Simulation summary

| Crystal | Space group | Case | experiment | Method | Remark | Volume [Å³/atom] |
|---|---|---|---|---|---|---|
| SnAu2GeAs2 | P1, No. 1 | - | - | GGA-PBEsol | - | 22.9 |
| BaLa2Au | P4mm | - | - | PET-MAD-S 1.6 (machine-learned potential) | - | 35.7 |
| HfTaW2Si2 | Fmm2 | - | - | GGA-PBEsol | - | 15.4 |
| ScHfAg4 | P4/mmm | - | - | r2SCAN meta-GGA | - | 18.5 |
| Fe2Mn2YGdSi4 | C222, No. 21 | - | - | HSE06 hybrid DFT | doubtful | 17.0 |
| CdPbSe2 | Pmc21, No. 26 | - | - | OFR2 | - | 31.8 |
| WC-type ZrS | - | under biaxial strain of -1% in the (10-10) plane | unstrained ZrS (P4/nmm): volume 19.88 Å³/atom (diffraction) | r²SCAN+SOC | - | 17.7 |
| Ga2ZnSe2S2 | C2, No. 5 | - | - | GGA-PBEsol | - | 21.8 |
| Fe2YS3 | P-3m1, No. 164 | - | - | r2SCAN meta-GGA | not the ground state | 18.5 |
| kotulskite (PdTe) | P63/mmc, No. 194 | - | volume 21.17 Å³/atom (diffraction) | HSE12 | - | 21.2 |
| AlZn3La2 | Cm, No. 8 | - | - | DFT-LDA | - | 21.0 |
| MoRhPt2Al4 | P4mm | - | - | r²SCAN+SOC | - | 14.2 |
| Zn2MoTa3C2 | P3m1, No. 156 | - | - | MACE-MPA-0 (machine-learned potential) | - | 14.2 |
| YSH | P63/mmc, No. 194 | under biaxial strain of +1% in the (11-20) plane | - | SCAN0 | - | 15.2 |
| RhMg2 | C2/m, No. 12 | - | - | r2SCAN meta-GGA | - | 16.9 |
| Zn2Cd3Se4Te | Cm, No. 8 | - | - | Stillinger-Weber (force field) | - | 26.8 |
| Hg2ZnSeTe2 | Imm2 | -1.2% uniaxial strain along [100] | - | CAM-B3LYP | - | 31.0 |
| Rh3Nb2V | P4/mmm, No. 123 | - | - | GGA-PBEsol | - | 14.6 |
| Mn6N | P-31m | -1.6% biaxial strain in the (0001) plane | - | TM | - | 9.6 |
| 2H-WSe2 | - | under biaxial strain of +0.75% in the (0001) plane | unstrained WSe2 (P63/mmc): volume 20.26 Å³/atom (diffraction) | r²SCAN+D3(BJ) | - | 20.8 |
| InZnMg2 | Cmmm, No. 65 | - | - | r²SCAN+rVV10 | - | 20.0 |
| MoVTi2N2 | Imm2, No. 44 | uniaxial strain ∥ [001]: -1% | - | optPBE-vdW | - | 12.1 |
| SnCuSc2 | P4/mmm, No. 123 | - | - | GGA-PBEsol | - | 19.2 |
| Al2B3As3Sb2 | Imm2 | at 16 GPa | - | PET-MAD-S 1.6 (machine-learned potential) | - | 16.6 |
| SrAl2SnO6 | R-3 | - | - | DFT-LDA | - | 12.9 |
| Zn3BeSe4 | I-42m, No. 121 | - | - | GGA-PBEsol | - | 20.8 |
| CoSb3 skutterudite | - | pressurized to 1.5 GPa | CoSb3 (Im-3) at ambient pressure: volume 23.69 Å³/atom (diffraction) | AM05 | - | 22.2 |
| SnGe | P3m1, No. 156 | - | - | r2SCAN meta-GGA | - | 29.1 |
| CuIr2Y2 | Immm, No. 71 | uniaxial strain ∥ [010]: -1.5% | - | GGA-PBEsol | - | 19.0 |
| Mg2BaO3 | Immm, No. 71 | pressurized to 8 GPa | - | GGA-PBEsol | - | 12.3 |
| Ag3O | P-31m, No. 162 | - | volume 15.16 Å³/atom (diffraction) | optB88-vdW | - | 15.8 |
| InRh2Cd | Fm-3m, No. 225 | - | - | r2SCAN meta-GGA | - | 16.3 |